DFT results

- kesterite-type copper zinc tin selenide, at 1 GPa: GGA-PBE volume 23.6 Å³ per atom; vs experiment: Cu2ZnSnSe4 (I-42m) at ambient pressure: volume = 22.93 Å³/atom (diffraction)